Calculated properties

Calculations on monoclinic Cr₂MoPt₃Rh₆ [C2/m, No. 12] with DFT (r2SCAN) yield a ΔEf of -0.25 eV per atom.
Calculations on tetragonal Ba₂Br₂MgS₂ [I4/mmm, No. 139] ((100) in-plane biaxial strain of +2%) with hybrid DFT (HSE06) yield a computed minimum vertical band gap of 3.672 eV.
With hybrid DFT (HSE06), we obtain for tetragonal CrO₂S₃Sb₂ [I4/mmm, No. 139] a ΔEf of -0.64 eV per atom.
Calculations on monoclinic Ag₂In₃LiO₆ [C2/m, No. 12] with DSH yield a computed minimum vertical band gap of 2.925 eV.
Calculations on antiferrodistortive O₃SrTi with MACE-MPA-0 (machine-learned potential) yield a cell volume per atom of 12.2 Å^3/atom. In the lab, O3SrTi (I4/mcm) shows a volume of 11.84 Å³/atom (diffraction).
With DFT (r2SCAN), we obtain for cubic CoRh₇ [Fm-3m, No. 225] (remark: not the ground state; without LO-TO splitting) an ω_max(Γ) of 252 cm^-1.
Calculations on tetragonal Mg₂MnY₂Zn [I4mm, No. 107] with PET-OMat-S (machine-learned potential) yield a cell volume per atom of 22.4 Å^3/atom.
With DFT (r2SCAN), we obtain for tetragonal Fe₂NiTa [P4/mmm, No. 123] (external pressure of 2.5 GPa) a unit-cell edge length a of 3.636 Å, a c-axis length of 3.721 Å, a ρ of 11.86 g/cm^3, a nearest-neighbor distance averaged over all atoms of 2.571 Å and a mean distance between the tantalum site and the 12 closest atoms of 2.591 Å.